Computed values

According to HSE06@PBE, KNaSbNbO6 (F-43m) (+3% biaxial strain in the (110) plane) has a theoretical band gap of 3.57 eV.
According to MACE-MPA-0 (machine-learned potential), trigonal SnGa₂Co₆Mn₃ (P-3m1) has a lowest optical phonon at the zone centre (negative if imaginary) of 86.74 cm⁻¹.
According to DFT (r2SCAN), orthorhombic Ni₃Co₃Fe₂ (Pmmm) (remark: doubtful: it includes the strain energy of another functional's geometry) has a formation energy of -0.08 eV per atom.
At the PBE+D3(BJ) level, MoSSe (Cm) (-2.4% biaxial strain in the (100) plane) shows a volume of 17.8 Å³ per atom.
According to PET-MAD-S 1.6 (machine-learned potential), orthorhombic AlWTi (Fmm2) has a volume of 15.9 Å³ per atom.
According to vdW-DF-cx, TiVCl6 (P-31m) has a magnetic moment of 0.24 μB per atom.
At the DFT (PBE) level, hexagonal tin (P6₃/mmc) shows a volume of 36.9 Å³ per atom. Measurements on Sn (I41/amd) find a volume of 27.05 Å³/atom (diffraction).
According to DFT (r2SCAN), monoclinic Pd₂Se₃S (Pc) (remark: doubtful: it includes the strain energy of another functional's geometry) has a formation energy of -0.31 eV per atom.
At the PBE+D3(BJ) level, monoclinic W₂SSe₃ (P2/m) (+2% biaxial strain in the (001) plane) shows a volume of 19.9 Å³ per atom.
According to DFT (PBEsol), CuAu-ordered Ga₂SbAs (P-4m2) (-1.6% biaxial strain in the (100) plane) (remark: without LO-TO splitting) has a highest zone-center phonon of 253 cm⁻¹.
According to MACE-MPA-0 (machine-learned potential), trigonal Mg₃Si₂GeAs₆ (P31m) has a shear modulus (Hill average) of 13.01 GPa, a Young's modulus (Hill average) of 35.46 GPa, an elastic constant C11 of 53.38 GPa, an elastic constant C12 of 36.23 GPa, an elastic constant C13 of 29.32 GPa and an elastic constant C33 of 99.66 GPa.
According to PET-OMat-S (machine-learned potential), tetragonal AlMnY (P4/nmm) has a volume of 20.5 Å³ per atom.
According to DFT (LDA), Co2NiAl6 (P-3m1) has a density of 4.337 g/cm³, a mean distance to the nearest neighbour of 2.404 Å, a lattice constant a of 3.945 Å, a lattice constant c of 9.615 Å and a mean distance from the Al site to its first shell of neighbours of 2.534 Å.
According to DFT (r2SCAN), Ba2La2MnO6 (I4/mmm) has a largest spin moment on one atom of 3.942 μB.
According to r²SCAN+D3(BJ), rock-salt RbBr (Fm-3m) has a volume of 40.4 Å³ per atom. In experiments on RbBr (Fm-3m), the volume is 40.65 Å³/atom (diffraction).
According to hybrid DFT (HSE06), LuBiAl2O6 (P4/mmm) has a theoretical smallest direct gap of 4.061 eV.